Computed values

[GGA-PBEsol] LiGaS2 (space group P-4m2): mean atomic volume = 19.4 A^3/atom [experiment: LiGaS2 (Pna21): volume = 20.01 Å³/atom (diffraction)]
[HSE06+D3(BJ)] Hf2GeS4Se2 (space group Cm), -1.5% uniaxial strain parallel to [010] (remark: without LO-TO splitting): highest optical phonon frequency at Γ = 373 1/cm
[HSE] Lu2Si2O7 (space group C2/m): calculated energy gap = 6.52 eV [experiment: optical gap = 7.15 eV (10 K, exciton peak in synchrotron VUV luminescence excitation)]
[GGA-PBEsol] BaIrSiO6 (space group P312) (remark: doubtful): mean atomic volume = 13.7 A^3/atom
[r²SCAN] Ag2Al (space group Cm) (remark: without LO-TO splitting): highest optical phonon frequency at Γ = 256 1/cm
[GGA-PBEsol] SrNiCuSi (space group P6_3mc): density of electronic states g(E) within roughly 0.2 eV on either side of the Fermi level = 0.460 states/eV per atom, shear modulus (VRH average) = 37.72 GPa, Hill-averaged Young's modulus = 97.55 GPa, single-crystal elastic constant C11 = 188.9 GPa, single-crystal elastic constant C12 = 68.19 GPa, single-crystal elastic constant C13 = 27.23 GPa
[GW (G₀W₀@r2SCAN)] RbNaPtC2 (space group P3m1): calculated energy gap = 1.28 eV
[r²SCAN] HgZn7Se8 (space group P3m1): minimum optical phonon frequency ω_min at the Γ point (imaginary modes negative) = 19.02 1/cm, κ_l,avg (300 K) = 2.840 W/(m·K), κ_lat ⊥ c at 300 K = 3.807 W/(m·K), κ_l,avg (300 K, no isotope scattering) = 2.974 W/(m·K)
[LDA] Co2Zn2Si (space group P-3m1): mean atomic volume = 12.3 A^3/atom
[HSE06+BSE] CsLaTe2O8 (space group P-3m1) (remark: doubtful): binding energy E_b of the lowest-energy direct exciton = 2.360 eV, energy of the lowest optically active exciton = 2.482 eV
[GGA-PBEsol] MoCu4 (space group I4/mmm): phonon-induced electrical resistivity parallel to the basal plane at 300 K = 6.101 μΩ·cm, c-axis electron-phonon resistivity at 300 K = 15.21 μΩ·cm, EPC constant λ = 0.314, electron mean free path at 300 K = 15.42 nm
[SevenNet-l3i5 (machine-learned potential)] IrAg2Cu3 (space group P2/m) (remark: without LO-TO splitting): highest optical phonon frequency at Γ = 215 1/cm
[BLYP] hcp In (space group P63/mmc): density of electronic states g(E) within roughly 0.2 eV on either side of the Fermi level = 0.495 states/eV per atom, ⟨v_F⟩ = 10.96 10⁵ m/s
[r2SCAN+SOC] In2PSb (space group R3m): mean atomic volume = 30.3 A^3/atom
[GGA-PBEsol] WC-type MoN (space group P-6m2), +0.75% shear strain between [1-100] and [11-20] (remark: without LO-TO splitting): highest optical phonon frequency at Γ = 514 1/cm
[mBEEF] body-centered cubic Ta, sheared by +6.75% between the [110] and [001] axes: density of electronic states g(E) within roughly 0.2 eV on either side of the Fermi level = 1.345 states/eV per atom, ⟨v_F⟩ = 6.050 10⁵ m/s, strain energy = 16.25 meV per atom, shear stress component = 3.871 GPa